DFT results

HfSi7C8 in No. 156; DFT (LDA); volume 10.8 Å³/atom
B2 NiAl; DFT (LDA); density of states within about 0.2 eV of the Fermi level 0.395 states/eV per atom; shear modulus (Hill average) 82.19 GPa; Young's modulus (Hill average) 214.1 GPa; elastic constant C11 233.2 GPa; elastic constant C12 154.9 GPa; elastic constant C44 134.3 GPa; vs expt.: shear modulus = 76 GPa, Young's modulus = 193 GPa (polycrystal, 295 K), C11 = 211.5 GPa (B2), C12 = 143.2 GPa (single crystal), C44 = 116.8 GPa (single crystal)
Co2NiSi6 in No. 71; DFT (r2SCAN); density of states within about 0.2 eV of the Fermi level 0.206 states/eV per atom
Ba3Cd2Sb4 in C2/m, +2% uniaxial strain along [010], other dimensions held; WC; energy relative to the unstrained cell 2.726 meV/atom; uniaxial stress, positive in tension 1.250 GPa